DFT results

Formula  Space group  Case  Functional  Calculated band-gap energy [eV]  observed
Co$_4$CdInGe$_4$  C2/m  -  HISS  0.00  -
Rb$_2$S (rubidium sulfide)  P4$_2$/mnm  -  DD-r²SCANH  3.26  -
B$_5$N$_4$As  I-4m2  -  GFN1-xTB (tight binding)  2.03  -
CsZnAs  Cmcm  -  DD-r²SCANH+SOC  1.15  -
CdIn$_2$SnO$_6$  R3  +3% uniaxial strain parallel to [1-100]  DFT (PBEsol)  0.81  -
HgZn$_3$Se$_3$Te  P3m1  -  HSE06 hybrid DFT  0.29  -
PbTiO$_3$ (lead titanate)  C2/m  -  DFT (PBEsol)  2.38  -
Pt3S  Cmcm  -  r2SCAN meta-GGA  0.00  -
BaCu$_2$O$_2$  I4$_1$/amd  -  B3LYP  3.16  -
wurtzite ZnTe  P63mc  +1.12% shear strain between [1-100] and [11-20]  HSE06 hybrid DFT  2.16  ZnTe (P63mc): band gap = 2.3 eV (nanostructure, micro-photoluminescence of single nanowires at room temperature)
Ag$_2$ZnSiO$_4$  I-4  -  HSEsol  1.96  -
Zr$_3$CN  R-3  -  PBEsol+SOC  0.00  -
ZrPbO$_4$  I-4m2  lattice parameters set to ZrSnO$_4$ values  rSCAN  2.48  -
InAl$_3$N$_4$  R3m  (0001) plane strained biaxially by +2.4%  HSE06 hybrid DFT  2.54  -
Ag2Ga2S3Te  C2  +3% biaxial strain in the (001) plane  DD-RSH-CAM  2.07  -
Rb$_3$K$_3$OSe$_2$  Fmm2  -  BEEF-vdW  1.16  -